First-principles data

According to PET-OMat-S (machine-learned potential), geikielite (magnesium metatitanate) has a bulk modulus of 159 GPa. When it is measured, the bulk modulus is 161 GPa (single crystal, high-pressure single-crystal X-ray diffraction).
At the AM05 level, B2 CdAu (Pm-3m) shows a bulk modulus of 123 GPa.
At the SevenNet-0 (machine-learned potential) level, Al₇PAs₆ (R3m) shows a bulk modulus of 72 GPa.
According to PBEsol+U, cubic PbTiO3 (Pm-3m) has a bulk modulus of 186 GPa. As measured, PbTiO3 (tetragonal perovskite, P4mm) has a bulk modulus of 85.7 GPa (X-ray diffraction).